Calculated properties

## PbSrGe2O6 [P4/mmm]
PBE results
frequency of the lowest Γ-point optical mode (negative values denote imaginary frequencies): 47.46 1/cm

## α-quartz GeO2 [P3121]
PBE results
frequency of the lowest Γ-point optical mode (negative values denote imaginary frequencies): 111.5 1/cm
mean electronic dielectric constant ε∞: 3.125
long-wavelength index of refraction (isotropic average): 1.768
optical birefringence (extraordinary minus ordinary): 0.031
measured: refractive index 1.71 (hexagonal), size of the birefringence 0.04 (hexagonal); GeO2 (P42/mnm): electronic permittivity 4.4 (along c)

## WHfO₄ [Pnc2, No. 30]
SevenNet-0 (machine-learned potential) results
frequency of the lowest Γ-point optical mode (negative values denote imaginary frequencies): 38.62 1/cm

## fluorite-type CoSi2 [Fm-3m], +0.8% biaxial strain in the (001) plane
PBEsol results
frequency of the lowest Γ-point optical mode (negative values denote imaginary frequencies): 330.0 1/cm

## marcasite-type OsSb₂, under uniaxial strain of -2% in the [100] direction
PBEsol results
frequency of the lowest Γ-point optical mode (negative values denote imaginary frequencies): 94.54 1/cm

## ordered Sn₀.₂₅Si₀.₂₅Ge₀.₅ [P4̄m2, No. 115]
PET-MAD-S 1.6 (machine-learned potential) results
frequency of the lowest Γ-point optical mode (negative values denote imaginary frequencies): 74.99 1/cm

## ordered Sn₀.₂₅Si₀.₇₅ [P3m1, No. 156], at the lattice parameters of GeSi₃
LDA results
frequency of the lowest Γ-point optical mode (negative values denote imaginary frequencies): 37.01 1/cm

## ordered In₀.₅Al₀.₅Sb [R3m, No. 160], under 1.5 GPa
MACE-MPA-0 (machine-learned potential) results
frequency of the lowest Γ-point optical mode (negative values denote imaginary frequencies): 38.19 1/cm